At the PBEsol level, Na4TiP2O9 [Cmme] (remark: without LO-TO splitting) shows a highest-frequency Γ mode without LO–TO splitting of 1157 cm^-1.

At the GW (G0W0@PBE) level, MgGeN2 [R3m, No. 160] (at 15 gigapascals) shows a calculated smallest direct gap of 1.948 eV. In experiments on MgGeN2 (Pna21), the band gap is 4.28 eV (film, optical transmittance).

At the PET-OMAD-S (machine-learned potential) level, Cd2AsH [P4/mmm, No. 123] shows a ΔE_f of 0.17 eV per atom.

At the PET-MAD-S 1.6 (machine-learned potential) level, AuCu3-type YIn3 [Pm-3m, No. 221] shows a volume per atom of 24.5 Å3/atom. As measured, it has a volume of 24.33 Å³/atom (diffraction).

At the LDA level, Cr2VTe4 [C2/m, No. 12] (-1% equibiaxial strain in (001)) shows a total magnetic moment per atom of 1.05 μ_B/atom.

According to r²SCAN, ordered Ga0.5Al0.5Sb [P3m1, No. 156] has a reciprocal of the direction-averaged inverse hole effective mass of 0.125 m₀.

According to vdW-DF2, ZrSi2 [Cmcm] has a N(E) within ~0.2 eV of E_F of 0.281 states/eV per atom.

According to PBE, InGaScAlO6 [Cm] has a calculated energy band gap of 2.75 eV.